DFT results

formula & space group & case & functional & remark & result & experimental value \\
\hline
Cd5Se3Te2 & Cm & P substituting for Te (site 1 of 2), 1 in 6 & HISS & doubtful: the run may have ended in a false, metastable or unconverged electronic or spin state & calculated largest E$_{g}$ near the Fermi energy 1.104 eV; net μ$_{spin}$ per cell 0.000 μ_B; highest spin magnetic moment among all atomic sites 0.070 μ_B & CdSe0.6Te0.4 (hexagonal, P63mc): band gap = 1.55 eV (film, optical absorption) \\
1T-PdSe$_{2}$ & - & Ni atom occupying a Pd lattice site (Ni$_{\mathrm{Pd}}$), 1 out of 9 & r2SCAN+rVV10 & - & electronic DOS in a window of about ±0.4 eV centered on the Fermi energy 0.384 states/eV per atom & - \\
Al$_{4}$Pd$_{5}$Sc & P4/mmm, tetragonal & W atom occupying a Sc lattice site (W$_{\mathrm{Sc}}$), 1 out of 4 & OFR2 & doubtful: it includes the strain energy of another functional's geometry & substitution energy E$_{sub}$ 2.9 eV & - \\
In$_{2}$CuLa(100) & Cmcm, orthorhombic & 9.0 Å slab & HISS & - & electronic DOS in a window of about ±0.2 eV centered on the Fermi energy 0.387 states/eV per atom & - \\